Calculated properties

Ba2ScTaO6 in P4/mmm (-2.4% biaxial strain in the (001) plane) was studied in HSE06+D3(BJ)-ATM, where its theoretical Eg equals 2.39 eV. In experiments on unstrained Ba2ScTaO6 (Fm-3m), the band gap is 4.66 eV (powder, diffuse reflectance). Within DFT-LDA, Sn5ZnO6 in Pm is found to have a theoretical Eg of 0.61 eV. InGaAlAs3 in Cm was studied in PET-OMat-S+D3(BJ) (machine-learned potential), where its lowest ω_opt(Γ) (< 0 if imaginary) equals 38.00 cm⁻¹. HfGe3O8 in P-42m was studied in r2SCAN meta-GGA, where its E_f equals -2.11 eV/atom. Within DFT (PBE), MgZn4SeTe4 in Imm2 (-2.4% uniaxial strain along [001]) is found to have a unit-cell edge length a of 4.393 angstrom, a b lattice parameter of 4.395 angstrom, a c of 30.06 angstrom, a volumetric mass density of 5.008 g/cm3, an average nearest-neighbor distance of 2.641 angstrom and a distance from magnesium to the closest atom in its first coordination shell of 2.772 angstrom. Within DFT (PBEsol), ZrPbS in P4/nmm (-3% biaxial strain in the (001) plane) is found to have a theoretical Eg of 0.00 eV. Within GW (G0W0 from PBE), GeC5 in P3m1 (+1.2% biaxial strain in the (0001) plane) is found to have a theoretical minimum direct energy gap of 3.739 eV. Within PET-OMat-S (machine-learned potential), Mg4STe3 in P-4m2 (+1.5% biaxial strain in the (001) plane) (remark: without LO-TO splitting) is found to have a highest optical phonon frequency at Γ of 295 cm⁻¹. Within DFT-LDA, LiBeAs in P4/nmm (+2% uniaxial strain along [100], other dimensions held) is found to have a harmonic average of the effective mass of holes over crystal directions of 0.289 mₑ, an energy relative to the unstrained structure of 2.636 meV/atom and a uniaxial stress σ (positive in tension) of 3.118 GPa. Within DFT-LDA, delafossite PdCoO2 in R-3m (+2% biaxial strain in the (0001) plane) is found to have an energy relative to the unstrained structure of 9.317 meV/atom and an average of the two in-plane principal stresses (tension taken as positive) of 7.685 GPa. copper in Fm-3m was studied in PET-OMAD-S (machine-learned potential), where its incompressibility equals 152 GPa. In the lab, Cu (Fm-3m) shows a bulk modulus of 137.8 GPa. Within MACE-MPA-0 (machine-learned potential), scandium tantalate in Cmc21 is found to have a lowest ω_opt(Γ) (< 0 if imaginary) of 60.93 cm⁻¹.